Calculated properties

Calculations on NbMoCo (No. 8) (under an applied pressure of 2.5 GPa) with PBEsol yield a volume of 14 Å³ per atom. Calculations on Ga (R-3m) with PET-OMAD-S (machine-learned potential) yield a volume of 18 Å³ per atom. In the lab, Ga (Cmcm) shows a volume of 18.63 Å³/atom (220 K, diffraction).